Calculated properties

compound	space group	system	functional	remark	volume [Å³/atom]	measured
Pt2PdAl	Fmmm	-	MACE-MPA-0 (machine-learned potential)	-	15.1	-
Pb5SSe3Te	I4mm	uniaxially strained by -0.75% along [001]	GFN1-xTB (tight binding)	-	27.1	-
HfAgCuMgTe4	I-4	-	optB88-vdW	-	32.7	-
MgVI4	R-3m	-	HSE06+D3(BJ)	-	31.3	-
α-nitrogen	Pa-3	-	r2SCAN+rVV10	-	19.0	-
Cu2SrTe2	P-3m1	-	SevenNet-l3i5 (machine-learned potential)	-	26.0	-
TaNO	C2/m	biaxially strained by +2.4% in the (100) plane	r2SCAN+SOC	-	13.7	unstrained TaNO (C2/m): volume = 13.51 Å³/atom (diffraction)
Au2Ca3	P-3m1	-	optPBE-vdW	-	28.6	-
Fe2TlNaSe4	C2	-	DFT (r2SCAN)	doubtful: it relaxed to a cell whose proportions differ from the given one's by over 8%	26.4	-
SnPb4STe4	R-3m	biaxially strained by +2% in the (10-10) plane	optB88-vdW	-	33.6	-
Ba4SeTe3	Pmmm	biaxially strained by -0.8% in the (001) plane	SevenNet-l3i5 (machine-learned potential)	-	42.0	-
AgCd3Ba2Ge4	C222	-	PET-MAD-S 1.6 (machine-learned potential)	-	24.4	-
Al5P3As2	R3m	biaxially strained by -2.4% in the (0001) plane	r2SCAN-L	-	20.5	-
CdHgSTe	Pmm2	-	hybrid DFT (HSE06)	-	30.2	-
Y2ZrP3	I4/mmm	+1% biaxial strain in the (001) plane	PET-OMat-S (machine-learned potential)	-	21.5	-
IrRuZrSi2	I-4m2	-	HISS	-	15.2	-